Simulation summary

formula; symmetry; system; lab value; method; remark; result
Bi1 Sb1 Se1 Te2; #160; two-dimensional crystal, 1-layer-thick film; -; r2SCAN+D3(BJ); doubtful: it includes the strain energy of another functional's geometry; heat of formation -0.18 eV/atom
Cd3 S2 Se1; #44; -; -; LDA; -; "direction-averaged hole mass mh (harmonic mean) 0.198 m₀; highest Γ-point phonon frequency of the simulation cell 294.4 1/cm; ΔH_mix relative to CdSe (F-43m) and CdS (F-43m) 2.528 meV/atom"
Nb-W compound NbW2; #164; (10-10) surface, 15.6 Å thick; -; PBEsol; -; surface energy per unit area 3.65 J m-2
triclinic CaGe2O5; -; -; -; r2SCAN; -; heat of formation -2.32 eV/atom
S6 Sb8 Se1 Te5; #6; -; -; r2SCAN; doubtful: it includes the strain energy of another functional's geometry; heat of formation -0.20 eV/atom
Be-Ir-Ga-Al compound Be2Ir4GaAl; #166; Si-for-Al substitution, 1 out of 4; -; PBEsol; -; substitution energy E_sub -0.44 eV
aluminium arsenide; -; thin film exposing the (10-10) face, film thickness ~14 Å; -; WC; -; computed smallest valence-to-conduction band gap at the same k-point 1.544 eV
stannite copper zinc tin selenide; -; -; a = 5.696, c = 11.385 Å; PBEsol; -; "cell parameter a 5.672 Å; cell parameter along the c axis 11.31 Å"
Ge1 S2 Sb2 Te2; #160; two-dimensional crystal, 1-layer-thick film; -; rev-vdW-DF2; doubtful; E_vac − E_VBM 5.81 eV
O6 Si2 Sn1; #5; -; -; rigid-ion Morse (force field); doubtful: it relaxed to a cell whose proportions differ from the given one's by over 8%; V/N 14.8 Å³ per atom
C1 Ge1 Si2; #31; (100) surface, 3.4 Å thick; -; PET-OMat-S (machine-learned potential); -; surface energy per unit area 0.83 J m-2
Ge5 Si3 Sn2; #8; P-for-Ge substitution (site 2 of 5), 1 out of 15; -; r2SCAN; doubtful; substitution energy E_sub 0.58 eV
theta-Al2Cu; -; -; formation enthalpy -9.75 kcal/mol, or -0.141 eV/atom (298 K); PBEsol; -; heat of formation -0.18 eV/atom
Mo-Re compound Mo2Re; #69; (001) surface, 13.2 Å thick; -; PBEsol; -; work function Φ 4.84 eV
ruthenium cobalt silicide RuCo3Si4; #146; Al-for-Si substitution (next to 6 Co, 1 Ru and 6 Si), 6.25% Al doping; -; PBEsol; -; "total magnetization of the cell 3.906 μ_B; largest local spin magnetic moment μ_spin 0.308 μ_B"
SnPtS4; P2/m; -; -; PET-MAD-S 1.6+D3(BJ) (machine-learned potential); -; lowest zone-center optical phonon frequency (negative if imaginary) 101.7 1/cm
zirconium tantalum nitride ZrTaN2; #12; (010) surface, 4.6 Å thick; -; r2SCAN; -; work function Φ 3.89 eV
Al1 In3 N2 P2; #8; -; -; PBE; -; heat of formation -0.15 eV/atom
hafnium(IV) silicate; #65; -; HfSiO4 (amorphous): band gap 6.0 eV; HSE06@PBE; -; computed energy gap 3.78 eV
Ge3Si; P63mc; (10-10) surface, 10.4 Å film, hydrogen-capped; -; PBE; -; computed smallest valence-to-conduction band gap at the same k-point 0.831 eV
PdPt3S3Te; Pm; Fe substituting for Pt (next to 2 S and 2 Te), 16.7% Fe; -; PBEsol; doubtful; cell parameter a 6.276 Å
zirconium tin selenide ZrSnSe4; #12; two-dimensional crystal, 1-layer-thick film; -; PBE+D3(BJ); -; "mean nearest-neighbour distance 2.702 Å; geometric thickness (center to center of the outermost atoms) 3.227 Å; cell parameter a 3.728 Å; unit-cell parameter b 6.714 Å"
iron nickel arsenide Fe3NiAs8; #10; -; -; PET-OMat-S (machine-learned potential); -; heat of formation -0.25 eV/atom
GST-124; #160; two-dimensional crystal, 2-layer-thick film; -; r2SCAN; doubtful; electron affinity χ 5.14 eV